DFT results

| Formula | Symmetry | Theory | ε_s | experimental value |
|---|---|---|---|---|
| ZnBeC2N4 | #122 | r2SCANh | 6.6 | - |
| Hf2LuCs3Ge3TeO16 | #8 | r2SCANh | 7.1 | - |
| Ta2SrO6 | #12 | HSE06 | 12.0 | Ta2SrO6 (phase not stated): static permittivity = 110 |
| Hf4Rb4Ge3O16 | #160 | r2SCANh | 9.6 | - |
| CaNaBrCl4 | #62 | HSEsol | 10.0 | - |
| PbRb2F6 | #164 | r2SCAN0 | 7.2 | - |
| PbZrO3 | R-3 | r2SCANh | 14.7 | PbZrO3 (Pbam): static permittivity = 80 (ceramic, 298 K) |
| Hf3O3N2 | #63 | r2SCANh | 16.0 | - |
| MnTiO3 | R3c | r2SCAN+U, with HSE06's ε∞ | 29.5 | MnTiO3 (R-3): static permittivity = 20.4 (ceramic, microwave frequency) |
| VTiO3 | #161 | r2SCAN+U, with HSE06's ε∞ | 31.2 | - |
| AlCaB3O7 | #7 | r²SCAN | 18.6 | - |
| VNbO5 | #85 | r2SCAN+U | 23.1 | - |
| AcYO3 | #62 | r²SCAN | 31.2 | - |
| kyanite (Al2SiO5) | #2 | r²SCAN | 8.1 | static permittivity = 7.8 (kyanite) |
| wurtzite LiBr | P63mc | r²SCAN | 4.6 | LiBr (Fm-3m): static permittivity = 13.2 (table mostly at 300 K) |
| MgSiN2 | Pmc21 | r²SCAN | 8.2 | MgSiN2 (Pna21): static permittivity = 10 (powder) |
| VNbNiO6 | #12 | r2SCAN, with HSE06's ε∞ | 25.2 | - |
| NbRbO3 | #160 | r²SCAN | 19.9 | NbRbO3 (Amm2): static permittivity = 76 (powder, 200 K, dielectric measurement) |
| V3TaO10 | #85 | r2SCAN+rVV10 | 56.4 | - |
| Cs4OF2 | #65 | r2SCAN+rVV10 | 8.4 | - |
| Si5As6H2 | #217 | r²SCAN | 9.5 | - |
| GeSe | #186 | HSEsol | 7.9 | - |
| Na3CaFe2P3O12 | #15 | r2SCAN+U, with HSE06's ε∞ | 12.0 | - |
| Ga2Ca2O5 | #46 | r²SCAN | 13.5 | - |
| InBiO3 | #161 | r2SCANh | 26.5 | InBiO3 (Pnma): static permittivity = 45 (film, impedance analyser) |
| TaAlO4 | #65 | r²SCAN | 43.3 | - |
| Ti4La4CaO15 | #165 | PBEsol | 80.4 | static permittivity = 41 (hexagonal perovskite, ceramic, at microwave frequency) |
| Ta7BiO19 | #188 | HSE06 | 53.0 | - |
| brannerite-type MgV2O6 | C2/m | r2SCAN+U | 14.6 | - |
| ScAlCTe | Pna21 | r²SCAN | 23.4 | - |
| Ga4GeTe4 | #82 | r2SCANh | 12.4 | - |
| Hf3SiO8 | #121 | r²SCAN | 19.8 | - |